In the lab, VPt2 (Immm) shows a volume of 14.39 Å³/atom (diffraction). With r2SCAN+SOC, we obtain for VPt2 [Cmcm] a volume of 14.4 Å³/atom. Calculations on PtCoMoTa [Pmmm] with HSE06 hybrid DFT yield a volume of 14.4 Å³/atom. Calculations on Pt4Nb [I4/m] with DFT (PBEsol) yield a volume of 15.3 Å³/atom. Calculations on 4H-stannic sulfide [P6_3mc] with PBEsol+D3 yield a volume of 21.8 Å³/atom.